DFT results

When Ag6SeO6 (space group R-3) (+2% biaxial strain in the (11-20) plane) is calculated with PBEsol, the cell volume per atom is 13.6 Å^3/atom.

When FeCr3S4 (space group I-42m) is calculated with PBEsol (remark: doubtful; without LO-TO splitting), the highest optical phonon frequency at Γ is 374 cm⁻¹.

When CuNiIr4 (space group P3m1) is calculated with SCAN, the ΔHf is 0.09 eV/atom.

We ran HSE06 on Hg2Be3S3Te2 (space group I-4m2) and found that its calculated band-gap energy is 0.90 eV.

In experiments on CaF2 (fluorite, Fm-3m), the Debye temperature is 474 K (calorimetric). We ran PBEsol on CaF2 (space group Pnma) and found that its θD from elastic constants is 439.5 K.

When CoHf4 (space group Ibam) is calculated with PBEsol, the cell volume per atom is 19.4 Å^3/atom.

When InGaWO6 (space group P-31c) (-0.5% uniaxial strain along [0001]) is calculated with HSE06, the average transverse strain is 0.115 %.

In the lab, CaSiO3 (P-1) shows a volume of 13.36 Å³/atom (diffraction). We ran WC on cubic CaSiO3 perovskite and found that its cell volume per atom is 9.2 Å^3/atom.